formula	space group	theory	remark	result	experimental value
(001)-oriented double perovskite NaLa2RuO6 surface	-	r2SCAN	may be polar	specific surface energy 1.29 J/m^2	-
ErMnO3	Pnma	r2SCAN	-	average volume per atom 11.0 Å3/atom	ErMnO3 (P63cm): volume = 12.32 Å³/atom (293 K, diffraction)